Computed values

| Crystal | Space group | System | Functional | Remark | Result | measured |
|---|---|---|---|---|---|---|
| Y2Ag5Al5 | #47 | - | r2SCAN meta-GGA | - | compression modulus 99 GPa | - |
| TlLuTe2 | #166 | - | r2SCAN meta-GGA | - | volumetric mass density 7.79 g/cc; signed distance to the hull of all other phases (positive above) -54 meV per atom; energy of cohesion 3.91 eV/atom | density = 7.73 g/cm³ (α-NaFeO2 type, X-ray density) |
| NiGa2Se4 | #164 | - | r2SCAN meta-GGA | - | net magnetization 0.0 Bohr magnetons per atom | - |
| MgCd2ZnTe4 | #82 | - | r²SCANh | - | calculated Eg (direct) 2.23 eV; volumetric mass density 5.17 g/cc; signed distance to the hull of all other phases (positive above) 7 meV per atom | - |
| Ga2AlN3 | #36 | - | r2SCAN meta-GGA | - | shear modulus 120 GPa; Young's modulus 300 GPa | - |
| TbAuCd | P-62m | - | r2SCAN meta-GGA | - | shear modulus 26 GPa; Young's modulus 72 GPa | - |
| CsPd5As3 | #63 | - | r2SCAN meta-GGA | - | calculated E_gap 0.0 eV | - |
| ZrMoN | #129 | - | DFT-LDA | - | ΔHf -1.4 eV/atom | - |
| (310) Co3Be5 surface | #65 | NM calculation | r2SCAN meta-GGA | - | vacuum work function 4.5 eV | - |
| Ti5Cu | Cmmm | - | r2SCAN meta-GGA | - | compression modulus 115 GPa | - |
| γ-Ca2GeO4 | - | - | r²SCAN+rVV10 | - | volume 14 Å3/atom | volume = 14.46 Å³/atom (295 K, diffraction) |
| Sm3AlO6 | #148 | - | HSE06 hybrid DFT | 4f levels left out | calculated Eg (direct) 5.75 eV | - |
| ZnAlAsSe | R3m | - | r2SCAN meta-GGA | - | shear modulus 38 GPa; Young's modulus 96 GPa | - |
| Ba3SrRu2O9 | C2/c | (112) surface | r2SCAN meta-GGA | - | surface energy γ 1.0 J/m² | - |
| La5GaSn2 | #140 | - | r²SCAN+rVV10 | - | ΔHf -0.8 eV/atom | - |
| Zr3Sb | #82 | NM calculation | r2SCAN meta-GGA | - | volumetric mass density 7.07 g/cc; energy of cohesion 5.48 eV/atom; density of states at the Fermi level 0.597 per eV per atom | - |
| Ba2ZnS3 | #62 | - | r2SCAN meta-GGA | - | compression modulus 47 GPa | - |
| (310) antiperovskite Co3InN surface | - | - | r2SCAN meta-GGA | - | surface energy γ 1.5 J/m² | - |
| (0001) GeSiTe3 surface | #162 | - | r2SCAN meta-GGA | - | vacuum work function 5.1 eV | - |
| TlSr16Sc15O40 | #8 | - | r2SCAN meta-GGA | - | volumetric mass density 4.62 g/cc; signed distance to the hull of all other phases (positive above) 78 meV per atom; energy of cohesion 6.15 eV/atom | - |
| Ag2CdSiTe4 | #121 | - | the study of doping limits (r²SCAN, against HSE06's band edges) | - | n-type doping limit below the conduction band minimum 0.59 eV; p-type Fermi level limit above Ev 0.07 eV; minimum of the electron and hole doping limits 0.07 eV | - |
| BaLa7Mg5Nb3O24 | #1 | - | HSE06 hybrid DFT | - | ΔHf -3.2 eV/atom | - |
| K4SnCl6 | R-3c | - | r²SCAN+rVV10 | - | ΔHf -2.0 eV/atom | - |
| (001) Zr4Cu3 surface | #139 | - | r2SCAN meta-GGA | - | adsorption energy of the undissociated H2O molecule with the r²SCAN meta-GGA -0.97 eV | - |
| La2AgIn8 | P4/mmm | interstitial F | r2SCAN meta-GGA | - | volume change on inserting one F atom 22.9 Å3; difference in total cell magnetic moment (with minus without one interstitial F atom) 0.00 Bohr magnetons | - |
| Ta2Mn3Ir | #166 | - | r2SCAN meta-GGA | - | calculated E_gap 0.0 eV | - |
| ZrRh3B | Pm-3m | (111) surface | RPBE | - | CO adsorption energy using the revised PBE functional of Hammer, Hansen and Nørskov -2.00 eV | - |
| VOBr | #59 | - | r²SCAN+U+rVV10 | - | compression modulus 45 GPa | - |
| Sr2HfO4 | #55 | - | HSE06 hybrid DFT | - | net magnetization 0.0 Bohr magnetons per atom | - |
| Bi4O3(BO3)2 | P21/c | - | r²SCAN+rVV10 | - | compression modulus 88 GPa | - |
| AgZn3GaS5 | P1 | - | r2SCAN meta-GGA | - | compression modulus 74 GPa | - |
| antiperovskite Ca3SnN | - | - | r2SCAN meta-GGA | - | net magnetization 0.1 Bohr magnetons per atom | - |